First-principles data

r2SCAN predicts that BaAg2Si2 (I4/mmm) has a mean atomic volume of 21.8 Å^3/atom. PBEsol predicts that SrIrCd$_2$ (Cm) has a mean atomic volume of 24.9 Å^3/atom. PBEsol gives cubic ZrN (under uniaxial strain of +2.4% in the [001] direction) a mean atomic volume of 12.0 Å^3/atom. Experiment gives unstrained ZrN (Fm-3m) a volume of 11.99 Å³/atom (diffraction). r2SCAN gives Sr$_2$BiSbO$_6$ (R$\bar{3}$) a mean atomic volume of 14.8 Å^3/atom. r2SCAN predicts that Ag2CdSiS3Te (Cm) has a mean atomic volume of 24.2 Å^3/atom. r2SCAN+D3(BJ) predicts that N (C2/c) has a mean atomic volume of 19.9 Å^3/atom. optB88-vdW predicts that CrHfWN3 (P3m1) has a mean atomic volume of 10.2 Å^3/atom. HSE06 gives ZrMn$_2$O$_6$ (P$\bar{3}$1m) (P = 5 GPa) (remark: not the ground state) a mean atomic volume of 10.1 Å^3/atom. vdW-DF-cx predicts that NaLaIn2Cl6 (No. 146) has a mean atomic volume of 30.8 Å^3/atom. mBEEF predicts that B$_5$N$_3$PAs (Imm2) (biaxially strained by +4.5% in the (100) plane) has a mean atomic volume of 8.9 Å^3/atom. SOGGA11 predicts that wurtzite MgSe (P63mc) has a mean atomic volume of 27.4 Å^3/atom. LDA gives ScNi$_4$Cu (F$\bar{4}$3m) a mean atomic volume of 11.7 Å^3/atom. PBEsol gives BaSrMgMoO$_6$ (F$\bar{4}$3m) (P = 20 GPa) a mean atomic volume of 11.3 Å^3/atom. TM gives Cr$_2$MoVN$_4$ (P3m1) (biaxially strained by +0.8% in the (0001) plane) a mean atomic volume of 8.8 Å^3/atom. PBEsol gives NaRa$_2$O$_6$Br (Fm$\bar{3}$m) (biaxially strained by -1% in the (001) plane) a mean atomic volume of 14.2 Å^3/atom. PBEsol gives LiNbO3-type LiTaO$_3$ (biaxially strained by +1.6% in the (10$\bar{1}$0) plane) a mean atomic volume of 10.7 Å^3/atom. When unstrained LiTaO3 (R3c) is measured, the volume is 10.57 Å³/atom (293 K, diffraction).